DFT results

Calculations on merenskyite (PdTe2) (biaxially strained by +3.6% in the (0001) plane) with DFT-r2SCAN yield a V/N of 25.8 Å³/atom. In the lab, unstrained PdTe2 (P-3m1) shows a volume of 23.90 Å³/atom (113 K, diffraction).
Calculations on Co2AlPb2 (#164) (biaxially strained by +2% in the (0001) plane) with MACE-MPA-0 (machine-learned potential) (remark: doubtful: it relaxed to a cell whose proportions differ from the given one's by over 8%) yield an energy difference ΔE with respect to the unstrained lattice of 7.138 meV/atom and a mean in-plane stress (negative in compression) of 2.706 GPa.
With DFT-PBEsol, we obtain for ordered PbS0.25Se0.75 (#139) (+1.5% uniaxial deformation along [001]) a lattice constant a of 6.048 Å, a unit-cell edge length c of 24.59 Å, a density of 8.106 g/cm3, an average distance from each atom to its closest neighbor of 3.011 Å, a shortest Se–neighbor distance in the first coordination shell of 3.024 Å and a maximum first-shell bond length around selenium of 3.175 Å.
With r²SCAN+rVV10, we obtain for Ba2BiNbO6 (Amm2) a hole effective mass (harmonic mean over directions) of 0.275 m_e.